Calculated properties

When CaF2 (space group Fm-3m) (-1% biaxial strain in the (001) plane) is calculated with HSE, the calculated band gap is 9.53 eV. Experimentally, unstrained CaF2 (Fm-3m) has a band gap of 12.6 eV.
We ran GGA-PBEsol on zinc-blende GaSb (space group F-43m) and found that its volume is 28.5 Å³ per atom.
When Be8Se5S3 (space group I-4m2) is calculated with PET-MAD-S 1.6+D3(BJ) (machine-learned potential), the volume is 15.9 Å³ per atom.
We ran GGA-PBEsol on niobium ruthenium silicide (NbRuSi) (space group F-43m) and found that its elastic constant C44 is 66.81 GPa, its Drude plasma energy (mean over directions) is 4.876 eV, its resistivity times mean free path, ρλ (mean over directions) is 7.565 10⁻¹⁶ Ω m², its Poisson's ratio (Hill average) is 0.373, its longitudinal speed of sound in a polycrystal is 6.077 km/s and its transverse speed of sound in a polycrystal is 2.735 km/s.
When NaSbF6 (space group Fm-3m) is calculated with TPSS, the calculated smallest direct gap is 5.288 eV.
We ran r²SCAN on hafnium titanium nitride (HfTiN2) (space group P-6m2) and found that its lowest optical phonon at the zone centre (negative if imaginary) is 186.0 cm⁻¹, its resistivity from phonons at 300 K (in the basal plane) is 36.10 μΩ cm, its resistivity from phonons at 300 K (along c) is 14.60 μΩ cm, its electron-phonon coupling constant λ is 0.419 and its electrons' mean free path at 300 K is 7.204 nm.
We ran GGA-PBEsol on intermetallic CoRuAl2 (space group P4/mmm) (periodic 1/1 multilayer) and found that its shear modulus (Hill average) is 117.7 GPa, its Young's modulus (Hill average) is 295.9 GPa, its Drude plasma energy (mean over directions) is 5.191 eV, its Drude plasma energy (in the basal plane) is 5.371 eV, its Drude plasma energy (along c) is 4.811 eV and its resistivity times mean free path, ρλ (mean over directions) is 9.700 10⁻¹⁶ Ω m².
We ran PET-OMAD-S (machine-learned potential) on clausthalite (PbSe) (at 2 GPa) (remark: without LO-TO splitting) and found that its highest zone-center phonon is 68 cm⁻¹. In the lab, PbSe (NaCl type, Fm-3m) at ambient pressure shows a zone-centre TO phonon of 44 cm⁻¹ (77 K).
We ran PET-OMAD-S+D3(BJ) (machine-learned potential) on ScAlN2 (space group R-3m) (-1.6% biaxial strain in the (0001) plane) and found that its volume is 9.3 Å³ per atom.
When zircon-type LuPO4 (space group I41/amd) (at 6 GPa) is calculated with GGA-PBEsol, the volume is 11.1 Å³ per atom. Measurements on LuPO4 (I41/amd) at ambient pressure find a volume of 11.45 Å³/atom (diffraction).
We ran GGA-PBEsol on O3-NaRhO2 (+1% (0001) biaxial strain) and found that its transverse speed of sound in a polycrystal is 3.422 km/s and its elastic Debye temperature is 510.8 K.
We ran GGA-PBE on titanium molybdenum carbide (TiMoC) (space group P3m1) and found that its density of states within about 0.2 eV of the Fermi level is 0.625 states/eV per atom and its mean Fermi velocity is 1.993 10⁵ m/s.
When zinc blende GaAs (-1.5% (111) biaxial strain) is calculated with PET-OMat-S (machine-learned potential), the mean lattice thermal conductivity at 300 K is 32.98 W/(m K), the lattice thermal conductivity across the c axis at 300 K is 32.71 W/(m K), the lattice thermal conductivity along the c axis at 300 K is 33.51 W/(m K) and the mean lattice thermal conductivity at 300 K with a single isotope of each element is 33.62 W/(m K). Experiment gives unstrained GaAs (F-43m) a thermal conductivity of 0.46 W/(cm K) (high resistivity) and a thermal conductivity of 0.46 W/(cm K) (300 K). Experiment gives unstrained GaAs (zincblende, F-43m) a thermal conductivity of 0.44 W/(cm K), or 44 W/(m K) (300 K).
We ran r²SCAN on Pt2Si (space group I4/mmm) and found that its lowest optical phonon at the zone centre (negative if imaginary) is 137.2 cm⁻¹.
We ran GGA-PBEsol on In3AlP4 (space group P-4m2) and found that its shear modulus (Hill average) is 35.01 GPa, its Young's modulus (Hill average) is 90.29 GPa, its elastic constant C11 is 126.4 GPa, its elastic constant C12 is 32.92 GPa and its elastic constant C13 is 56.09 GPa.
When cubic InP (space group F-43m) (at 3 GPa) is calculated with GGA-PBEsol, the hole mass (harmonic mean over directions) is 0.140 m_e. As measured, InP (F-43m) at ambient pressure has a hole mass of 0.56 m_e (300 K).
We ran GGA-PBEsol on rock-salt InN (space group Fm-3m) and found that its longitudinal speed of sound in a polycrystal is 6.112 km/s, its transverse speed of sound in a polycrystal is 3.504 km/s and its elastic Debye temperature is 498.6 K. In experiments on InN (wurtzite, P63mc), the Debye temperature is 660 K (calorimetric, calorimetry).
When intermetallic BaCd (space group Pm-3m) is calculated with GGA-PBEsol, the volume is 35.7 Å³ per atom.
We ran GGA-PBEsol on AlB2-type TaB2 (space group P6/mmm) and found that its density of states within about 0.2 eV of the Fermi level is 0.322 states/eV per atom, its mean Fermi velocity is 8.922 10⁵ m/s, its Drude plasma energy (mean over directions) is 9.186 eV, its Drude plasma energy (in the basal plane) is 9.055 eV, its Drude plasma energy (along c) is 9.443 eV and its resistivity times mean free path, ρλ (mean over directions) is 5.720 10⁻¹⁶ Ω m².
We ran DFT-LDA on sodium nitride (NaN3) (space group R-3m) and found that its volume is 13.3 Å³ per atom.
When intermetallic Zr2Ni (space group I4/mcm) is calculated with GGA-PBEsol, the volume is 17.7 Å³ per atom. In experiments on Zr2Ni (I4/mcm), the volume is 18.47 Å³/atom (diffraction).
When tungsten vanadium nitride (WVN) (space group R3m) is calculated with r²SCAN, the volume is 11.3 Å³ per atom.
When NaNGeO (space group R3m) is calculated with r²SCAN, the volume is 17.4 Å³ per atom.
We ran GGA-PBEsol on CuAl2-type Ta2Ni (space group I4/mcm) and found that its volume is 15.2 Å³ per atom. In experiments on it, the volume is 15.55 Å³/atom (diffraction).
When zinc blende ZnSe (space group F-43m) (under uniaxial strain of +1% in the [001] direction) is calculated with GGA-PBEsol, the mean lattice thermal conductivity at 300 K is 19.30 W/(m K), the lattice thermal conductivity across the c axis at 300 K is 19.10 W/(m K), the lattice thermal conductivity along the c axis at 300 K is 19.70 W/(m K) and the mean lattice thermal conductivity at 300 K with a single isotope of each element is 20.29 W/(m K). As measured, unstrained ZnSe (F-43m) has a thermal conductivity of 18 W/(m K) (300 K, CVD material) and a thermal conductivity of 0.19 W/(cm K) (298 K).
When BaRh2 (space group Fd-3m) is calculated with GGA-PBEsol, the density of states within about 0.2 eV of the Fermi level is 1.343 states/eV per atom, the spin polarisation near the Fermi level is -3.21 % and the largest spin moment on one atom is 0.046 μB.
We ran r²SCAN+SOC on SrIr2 (space group Fd-3m) (+3% biaxial strain in the (001) plane) and found that its calculated band gap is 0.00 eV. In the lab, unstrained SrIr2 (Fd-3m) shows a band gap of 0 eV (a metal, no gap).
We ran r²SCAN on Hf2CO (space group R3m) (in the unit cell of Hf2CN) and found that its mean distance to the nearest neighbour is 2.095 Å and its mean distance from the O site to its 4 nearest neighbours is 2.187 Å.
We ran r²SCAN on face-centered cubic Pd and found that its elastic Debye temperature is 249.8 K. When Pd (Fm-3m) is measured, the Debye temperature is 274 K (compiled low-temperature limit).
We ran GGA-PBEsol on Ga4Sb3As (space group P-43m) and found that its density is 5.517 g/cm³, its mean distance to the nearest neighbour is 2.554 Å, its lattice constant a is 6.004 Å, its mean distance from Sb to its 4 nearest neighbours is 2.632 Å and its mean distance from As to its 4 nearest neighbours is 2.507 Å.
When thallium scandium selenide (TlScSe2) (space group I4/mcm) is calculated with r²SCAN, the electron effective mass is 0.40 electron masses.
We ran MACE-MPA-0 (machine-learned potential) on tantalum indium nitride (TaInN2) (space group P3m1) (remark: doubtful: it relaxed to a cell whose proportions differ from the given one's by over 8%) and found that its formation energy is -0.34 eV per atom.